Calculated properties

Task: estimate the SevenNet-l3i5 (machine-learned potential) result for Zn2HfGeO6 (space group R3, No. 146).
Answer: lowest zone-center optical phonon frequency (negative if imaginary) 74.66 cm⁻¹

Q: What does PBE give for GeSiO4 (space group C2221, No. 20)?
A: The average volume per atom is 15.3 Å³ per atom.

Task: estimate the LDA result for a sheet of aluminium arsenide (AlAs).
Answer: electron affinity χ 3.98 eV

Q: What does PBE give for zinc-blende ZnSe (space group F-43m) (+1% biaxial strain in the (001) plane, other dimensions held)?
A: The average nearest-neighbor distance is 2.498 Å, the d_min(Se–first shell) is 2.498 Å and the maximum first-shell Se–neighbour separation r_max is 2.498 Å.

Task: estimate the r2SCAN result for Sc2TaVO8 (space group I-4, No. 82).
Answer: harmonic average of the effective mass of holes over crystal directions 2.250 m0

Task: estimate the MS2 result for Ge3Si3N8 (space group C2, No. 5) (remark: doubtful: it includes the strain energy of another functional's geometry).
Answer: formation enthalpy -0.54 eV per atom

Task: estimate the PBE result for Sr2ZrSnO6 (space group C2/m) (+0.75% biaxial strain in the (001) plane) (remark: doubtful).
Answer: harmonic average of the effective mass of holes over crystal directions 2.165 m0

Q: What does PBE give for BaCaNI (space group Pmm2) (at 1 GPa)?
A: The density of electronic states g(E) within roughly 0.2 eV on either side of the Fermi level is 0.144 states/eV per atom.

Q: What does PET-OMat-S (machine-learned potential) give for RuRhNiAl (space group F-43m) (remark: without LO-TO splitting)?
A: The highest optical phonon frequency at Γ is 313 cm⁻¹.

Q: What does PBEsol give for Cd2HgSeTe2 (space group P3m1, No. 156)?
A: The lowest zone-center optical phonon frequency (negative if imaginary) is 22.36 cm⁻¹.

Q: What does PBE give for Hf2VS6 (space group P-3m1)?
A: The net magnetization is 0.11 μB/atom.

Experiment gives unstrained LaHg2 (P6/mmm) a volume of 25.83 Å³/atom (diffraction).
Q: What does r2SCAN give for LaHg2 (space group P6/mmm, No. 191) (-3% biaxial strain parallel to (0001))?
A: The average volume per atom is 26.2 Å³ per atom.

When CdS (phase not stated) is measured, the band gap is 2.4 eV (bulk crystal).
Q: What does TPSS give for CdS (space group P-6m2)?
A: The theoretical E_gap is 0.00 eV.

Task: estimate the PBE result for Ga2AlP3 (space group P3m1, No. 156) (same cell size and shape as Ga2AlAs3) (remark: without LO-TO splitting).
Answer: highest optical phonon frequency at Γ 371 cm⁻¹

Task: estimate the MACE-MPA-0 (machine-learned potential) result for a sheet of InS.
Answer: average in-plane Young's modulus Y2D 58.99 N/m

Task: estimate the PET-OMat-S+D3(BJ) (machine-learned potential) result for B6N5P (space group P-6m2, No. 187).
Answer: formation enthalpy -0.55 eV per atom